First-principles data

RuNa₂Br₆ (space group R-3, no. 148) / r2SCAN+rVV10 / volume per atom: 27.3 Å3/atom
ZnHg₃Te₄ (space group Pm, no. 6) / HISS / volume per atom: 33.0 Å3/atom
Hg₄MgSe₂Te₃ (space group R3m, no. 160) / GAM / volume per atom: 36.0 Å3/atom
chalcopyrite SnZnAs₂, uniaxial strain ∥ [001]: -2.4% / PBEsol+U / volume per atom: 24.6 Å3/atom; vs measured: unstrained SnZnAs2 (I-42d): volume 25.04 Å³/atom (diffraction)
γ''-NbNi3 (space group I4/mmm), +1% uniaxial strain along [110] / r2SCAN+SOC / volume per atom: 12.1 Å3/atom; vs measured: unstrained NbNi3 (I4/mmm): volume 12.14 Å³/atom (diffraction)
MoNbTiGe (space group P4mm, no. 99) / r²SCAN / volume per atom: 16.1 Å3/atom
In3Ga2P2Sb3 (space group C2), +1.6% biaxial strain in the (010) plane / MACE-MPA-0 (machine-learned potential) / volume per atom: 29.7 Å3/atom
GaInS₂ (space group P2₁/m, no. 11), biaxial ε∥ = +0.8%, (010) plane / MACE-MPA-0 (machine-learned potential) / volume per atom: 31.2 Å3/atom